Calculated properties

## La4HfAs5 (I4), (100) surface, 9.4 Å film
r²SCAN results
vacuum work function: 3.1 eV

## MgPb₃Sn₂Te₆ (P-1), neutral tellurium vacancy defect (next to 2 Mg, 3 Pb and 1 Sn), supercell size: 36 atoms
PBEsol results
theoretical widest band gap in the vicinity of the Fermi level: 0.495 eV
theoretical HOMO-LUMO energy gap ΔEHL: 0.495 eV

## SnGeSe₃ (P2₁/c), neutral germanium-on-tin antisite, supercell size: 40 atoms
DSH results
theoretical widest band gap in the vicinity of the Fermi level: 1.709 eV
theoretical HOMO-LUMO energy gap ΔEHL: 1.709 eV

## alpha-Li₂O, ruthenium on the lithium site, 1-in-32 replacement
LDA results
remark: doubtful
theoretical widest band gap in the vicinity of the Fermi level: 1.809 eV
measured: undoped Li2O (Fm-3m): band gap 8.0 eV

## (110)-oriented La₂Rh₂Ga surface (Cmce), 10.1 Å slab
HSE06 results
theoretical band gap Eg: 0.0 eV

## Mg₂TiAu₃ (P4/mmm)
MACE-MPA-0 (machine-learned potential) results
bulk modulus: 87 GPa

## La₂CoAlO₆ (R-3)
BLYP results
theoretical Eg^dir: 0.896 eV

## MgPb₂S₂Se (I4/mmm), neutral lead interstitial, supercell size: 30 atoms
r²SCAN results
largest displacement of a host atom: 2.942 Å

## Hf₃Si₂ (P4/mbm), sodium on the hafnium site (6-fold site), 1-in-18 replacement
LAK results
remark: doubtful: it includes the strain energy of another functional's geometry
energy of substitution: 3.1 eV

## Nb2MoRu (P4/mmm), neutral Ru-on-Mo antisite, 32-atom cell, from the pure elements
PET-MAD-S 1.6 (machine-learned potential) results
E_form: -0.3 eV

## 2H-BaNiO3 (P63/mmc), As substituting for Ni, 1 in 6
r²SCAN+rVV10 results
remark: doubtful: it includes the strain energy of another functional's geometry
energy of substitution: -1.1 eV

## La₄Si₃ (I-43d), calcium on the lanthanum site, doped with 3.12% calcium
MS0 results
DOS within ~0.4 eV of EF: 0.491 states/eV per atom

## (100)-oriented Mg₂Ru₂P surface (P4/mbm), 12.0 Å slab
PBEsol results
DOS within ~0.2 eV of EF: 0.442 states/eV per atom

## HgGeSe (P3m1), (11-20) surface, 9.8 Å film
r²SCAN results
remark: doubtful: it includes the strain energy of another functional's geometry
surface formation energy: 0.1 J/m^2

## Pt₄NiCu₅, (100)-cut slab, ca. 13 Å thick, in the ordered crystal's own setting, outermost Cu sites occupied by Ag
PBEsol results
vacuum work function: 4.8 eV

## Mg₄SnSe₂STe₂ (Pm)
r²SCAN results
heat of formation: -1.1 eV atom⁻¹

## Ba3MgTa2O9 (P-3m1), Nb substituting for Ta, 1 in 6
r²SCAN results
a: 5.782 Å
c: 7.103 Å
average of the 6 shortest interatomic distances from the doping site: 2.014 Å
relative change in volume per atom: 0.032 %

## (111)-oriented YGa₃ surface (Pm-3m), 7.3 Å slab
PBEsol results
theoretical band gap Eg: 0.0 eV

## Ir₂Ni₄GaSi (P-4m2)
r²SCAN results
DOS within ~0.4 eV of EF: 0.731 states/eV per atom
DOS spin polarization near EF: -50.30 %
maximum local spin moment: 0.818 μB

## (10-10)-oriented La₃IrSn₃Ge₂ surface (P-62m), 19.8 Å slab
mBEEF results
remark: doubtful: the cells may differ in a second way, such as a distortion that only some of them made, so their differences needn't come from the stated change
vacuum work function: 2.8 eV

## K₂PdTe₂ (Immm)
SCAN results
theoretical band gap Eg: 0.6 eV

## (010)-oriented Y₆C₂NTe₃ surface (C2/m), 16.9 Å slab
SOGGA results
vacuum work function: 3.2 eV

## Ba₂Au₄Ga₃Sb (P-4m2), tin on the antimony site, 1-in-4 replacement
r²SCAN results
energy of substitution: 0.0 eV

## MoNCl₃ (P-1), neutral nitrogen vacancy defect (site 2 of 2), supercell size: 40 atoms
HSE06 results
remark: doubtful: the result may have an error that comes from the set-up or the analysis
maximum local spin moment: 0.897 μB